crystal & symmetry & case & theory & remark & highest optical phonon frequency at Γ [1/cm] & observed \\
\hline
ordered Hg$_{0.5}$Mg$_{0.5}$Se$_{0.75}$Te$_{0.25}$ & P-4m2 & (100) in-plane biaxial strain of -1.6% & r²SCAN & without LO-TO splitting & 294 & - \\
calcium lanthanum nickel arsenide (CaLaNi$_2$As$_2$) & P-3m1 & - & PBEsol & without LO-TO splitting & 261 & - \\
ordered Hg$_{0.5}$Zn$_{0.5}$Te & P-4m2 & (001) in-plane biaxial strain of -3% & PBEsol & without LO-TO splitting & 180 & - \\
tantalum niobium titanium nitride (TaNb$_3$TiN$_5$) & P3m1 & - & PET-OMat-S (machine-learned potential) & without LO-TO splitting & 646 & - \\
1T-TaS$_2$ & P-3m1 & +1.2% strain applied along the [11-20] axis & HSE06+D3(BJ) & without LO-TO splitting & 399 & unstrained TaS2 (2H, P63/mmc): highest zone-centre phonon = 400 cm⁻¹ (Raman spectroscopy) \\
silver indium antimonide (Ag$_5$InSb) & P4/mmm & - & PBEsol & without LO-TO splitting & 156 & - \\
silver bismuth sulfide (Ag$_3$BiS$_4$) & I-42m & - & PET-MAD-S 1.6 (machine-learned potential) & without LO-TO splitting & 268 & - \\
Ca2NiPtIn4 & Amm2 & - & HSE06 & without LO-TO splitting & 198 & - \\
ordered AlP$_{0.4}$As$_{0.2}$Sb$_{0.4}$ & R3m & - & r²SCAN & without LO-TO splitting & 446 & - \\
CsH$_2$N & Cm & +2% (100) biaxial strain, out-of-plane dimension fixed & PBEsol & without LO-TO splitting & 3357 & - \\
TlSe-type KInS$_2$ & - & - & PET-OMAD-S (machine-learned potential) & without LO-TO splitting & 333 & - \\
potassium hydride (KH) & Pm-3m & at the lattice parameters of RbH & SevenNet-l3i5+D3(BJ) (machine-learned potential) & without LO-TO splitting & 130 & - \\
Ni-Al-Sn compound NiAl$_4$Sn & P4/mmm & - & PBEsol & without LO-TO splitting & 343 & - \\
Ti-Pd-Ni-Ga compound TiPdNiGa & F-43m & - & PBEsol & without LO-TO splitting & 227 & - \\
GeHgSe$_2$ & R3m & - & LDA & without LO-TO splitting & 254 & - \\
Hf-Rh-In compound Hf$_4$RhIn & P4/mmm & - & PBEsol & without LO-TO splitting & 168 & - \\